DFT results

1. Sn₂Ge₃SiN₈ [Cm], +1.2% uniaxial strain along [001]: HSE06@PBE calculated band gap 2.23 eV
2. SbTaBi₂Br₂ [P6̄m2]: PBE+D3(BJ) density 9.503 g/cm³, mean distance to the nearest neighbour 3.017 Å, lattice constant a 3.410 Å, lattice constant c 15.28 Å, mean distance from the Br site to its 3 nearest neighbours 3.001 Å
3. YScAl₂O₆ [I4̄2m]: DFT (PBE) calculated smallest direct gap 3.008 eV
4. HgCdSe₂ [P3m1], on the lattice of HgMgSe2: DFT (PBEsol) mean distance to the nearest neighbour 2.613 Å, mean distance from the Cd site to its 4 nearest neighbours 2.609 Å
5. FeRhPtAl [Pmmm]: DFT (PBEsol) lattice constant a 3.385 Å, lattice constant b 3.995 Å, lattice constant c 3.995 Å, density 11.70 g/cm³, mean distance to the nearest neighbour 2.618 Å, shortest distance from Rh to its first shell of neighbours 2.618 Å
6. TaNbS₄ [P3̄m1], +2.4% uniaxial strain along [1-100]: PBE+D3(BJ) mean transverse strain -0.414 %
7. TiWZn₆ [P4/mmm], +3% biaxial strain in the (001) plane: DFT (PBE) calculated band gap 0.00 eV
8. MnO [Pmc2₁]: r2SCAN meta-GGA largest spin moment on one atom 4.277 μB [expt.: MnO (Fm-3m): ordered moment = 4.58 μB (for Mn)]
9. ScAlO₃ [R3c]: DFT (PBE) elastic Debye temperature 764.6 K
10. Ga₂Al₂SbAs₃ [P4̄m2]: PET-OMAD-S (machine-learned potential) formation energy -0.27 eV per atom
11. Co₃Pd [Imm2], -1% uniaxial strain along [100]: DFT (PBEsol) volume 11.5 Å³ per atom
12. Cd [Fm3̄m]: DFT (PBEsol) volume 21.0 Å³ per atom [expt.: Cd (P63/mmc): volume = 21.59 Å³/atom (diffraction)]
13. Ga₂Al₃As₅ [R3m]: DFT (PBEsol) (remark: doubtful) static dielectric constant 13.2
14. ScSbGe₂Te₂ [P4mm], -0.5% biaxial strain in the (001) plane: DFT (PBEsol) energy relative to the unstrained cell 0.471 meV/atom, mean in-plane stress, positive in tension -0.616 GPa
15. LiIn3As2Se2 [P-4m2]: PET-OMAD-S (machine-learned potential) (remark: without LO-TO splitting) highest zone-center phonon frequency 344 cm⁻¹
16. WSSe [P-3m1], +0.75% uniaxial strain along [11-20]: CHGNet 0.3.0+D3(BJ) (machine-learned potential) energy relative to the unstrained cell 0.301 meV/atom, uniaxial stress, positive in tension 0.705 GPa
17. Pt6Li6Zn2SnGe [Fmm2]: DFT-LDA volume 13.9 Å³ per atom
18. WReO₆ [P4/mmm]: revPBE (remark: without LO-TO splitting) highest zone-center phonon frequency 947 cm⁻¹
19. Bi2Sr2MgCu2O8 [I4/mmm], at 4.5 GPa: PBE+D3(BJ) change in volume -4.327 %
20. delta-MoN [P6₃mc], -2% uniaxial strain along [0001]: PET-OMat-S (machine-learned potential) volume 10.1 Å³ per atom [expt.: unstrained MoN (P63mc): volume = 10.01 Å³/atom (diffraction)]
21. In3GaAs2Bi2 [P-4m2]: MACE-MPA-0+D3(BJ) (machine-learned potential) shear modulus (Hill average) 15.54 GPa, Young's modulus (Hill average) 42.25 GPa, elastic constant C11 72.57 GPa, elastic constant C12 30.20 GPa, elastic constant C13 44.95 GPa, elastic constant C33 65.44 GPa
22. LaScO₃ [P3m1]: MACE-MPA-0 (machine-learned potential) volume 14.3 Å³ per atom [expt.: LaScO3 (Pnma): volume = 13.31 Å³/atom (diffraction)]
23. B2 NiAl [Pm-3m]: revPBE density of states within about 0.2 eV of the Fermi level 0.430 states/eV per atom, mean Fermi velocity 7.153 10⁵ m/s
24. Tl2Te5 [I4/m], +0.8% biaxial strain in the (110) plane: DFT (PBEsol) lattice constant c 7.442 Å, density 7.352 g/cm³, mean distance to the nearest neighbour 2.913 Å, shortest distance from Tl to its first shell of neighbours 2.897 Å, longest distance from Tl to its first shell of neighbours 2.899 Å, strain normal to the (110) plane -0.334 %